Calculated properties

Hf$_{2}$CoNi$_{3}$Si$_{4}$ [C222] (uniaxial [100] strain of -2%) was studied in PBEsol, where its cell parameter a equals 5.125 Å, its cell parameter along the b axis equals 9.716 Å, its lattice parameter c equals 5.239 Å, its density ρ equals 8.967 g/cm³, its mean distance to the closest neighbouring atom equals 2.346 Å and its shortest bond length from Co to its first coordination sphere equals 2.229 Å.
Within PBEsol, AgPO$_{3}$ [R3m] is found to have a density ρ of 4.531 g/cm³, a mean distance to the closest neighbouring atom of 1.689 Å, a cell parameter a of 5.485 Å and an average distance from the P site to its 3 nearest neighbors of 1.503 Å.
Within LDA, In$_{2}$NP [P$\bar{3}$m1] is found to have a DOS near E$_{F}$ (about ±0.2 eV) of 0.379 states/eV per atom and a mean carrier speed at the Fermi energy of 7.166 10⁵ m/s.
Within SevenNet-0 (machine-learned potential), CdZn$_{9}$ [Amm2] ((001)-plane biaxial strain: -1.5%) (remark: doubtful: it relaxed to a cell whose proportions differ from the given one's by over 8%) is found to have a cell volume per atom of 16.1 Å^3/atom.
NbSiC$_{2}$ [P6$_{3}$mc] was studied in PBEsol, where its C33 equals 335.4 GPa and its C44 equals 63.22 GPa.
Within PBEsol, RhCuAl$_{2}$ [P4/mmm] ((001)-plane biaxial strain: +2%) is found to have a lowest ω$_{opt}$(Γ) (< 0 if imaginary) of 127.7 cm-1.
Al4SbAs3 [P-43m] (+0.75% biaxial strain in the (001) plane) was studied in GFN1-xTB (tight binding), where its elastic strain energy equals 0.552 meV atom⁻¹ and its mean in-plane normal stress in the tension-positive convention equals 0.510 GPa.
TiMoTe4 [P2/m] was studied in PBE (remark: doubtful: it includes the strain energy of another functional's geometry), where its ΔH$_{f}$ equals -0.41 eV atom⁻¹.
Within PBE, InAl$_{2}$P$_{3}$ [Imm2] is found to have a density ρ of 3.215 g/cm³, a mean distance to the closest neighbouring atom of 2.408 Å, a cell parameter a of 3.992 Å, a cell parameter along the b axis of 11.98 Å, a lattice parameter c of 5.653 Å and an average distance from the P site to its 4 nearest neighbors of 2.449 Å.
ScSbSeTe$_{2}$ [C2/m] was studied in PBE+D3(BJ), where its ΔH$_{f}$ equals -0.76 eV atom⁻¹.
GeSn$_{2}$N$_{4}$ [R3m] was studied in SevenNet-0 (machine-learned potential) (remark: without LO-TO splitting), where its highest-frequency Γ mode without LO–TO splitting equals 705 cm-1.
Within SevenNet-l3i5 (machine-learned potential), HfTi$_{4}$N$_{5}$ [Immm] is found to have a cell volume per atom of 10.1 Å^3/atom.
GaSc$_{3}$N$_{4}$ [P$\bar{4}$3m] was studied in PBEsol (remark: without LO-TO splitting), where its highest-frequency Γ mode without LO–TO splitting equals 623 cm-1.
YSc$_{4}$InN$_{6}$ [Cm] (+3.6% shear deformation between [010] and [001]) was studied in HSE06, where its computed direct band gap equals 1.903 eV.
Pb$_{2}$ZrSnO$_{6}$ [I4/m] was studied in mBJ, where its reciprocal of the direction-averaged inverse hole effective mass equals 0.940 m_e.
TiWO5 [I4mm] (at 3 GPa) was studied in PBE, where its cell parameter a equals 5.146 Å, its lattice parameter c equals 9.127 Å, its density ρ equals 4.283 g/cm³, its mean distance to the closest neighbouring atom equals 1.844 Å, its shortest bond length from Ti to its first coordination sphere equals 1.860 Å and its longest Ti bond length in the first coordination shell equals 1.887 Å.
In the lab, unstrained ScNi2 (Fd-3m) shows a volume of 13.72 Å³/atom (diffraction). ScNi$_{2}$ [Fd$\bar{3}$m] ((001)-plane biaxial strain: +1%) was studied in PBEsol, where its cell volume per atom equals 13.3 Å^3/atom.
Within PBEsol, Fe$_{3}$CoPd$_{3}$ [Imm2] (keeping the Fe$_{3}$CoNi$_{3}$ lattice) is found to have a mean distance to the closest neighbouring atom of 2.428 Å and an average distance from the Pd site to its 12 nearest neighbors of 2.496 Å.
Ru$_{2}$N [P4$_{2}$/mnm] was studied in r2SCAN, where its ΔH$_{f}$ equals 0.38 eV atom⁻¹.
Sr$_{2}$ScTaO$_{6}$ [C2/m] was studied in PBEsol, where its conduction-band effective mass equals 0.67 m_e.
Within PBE, Nb$_{6}$Mn$_{3}$Ni$_{3}$C$_{2}$ [Imm2] is found to have a magnetization M of 0.03 μ_B/atom.
K$_{2}$ZrMoO$_{6}$ [P4/mmm] (under 2 GPa pressure) was studied in r2SCAN, where its DOS near E$_{F}$ (about ±0.2 eV) equals 0.105 states/eV per atom.
Within rSCAN, α-GeSe [Pnma] (-1.5% uniaxial strain along [001]) (remark: doubtful) is found to have a reciprocal of the direction-averaged inverse hole effective mass of 0.372 m_e.
Mo$_{2}$SSe$_{2}$Te [P3m1] (P3m1-ordered, unlike-pair fraction 4%) was studied in LDA (VWN), where its computed band gap E$_{g}$ equals 0.17 eV.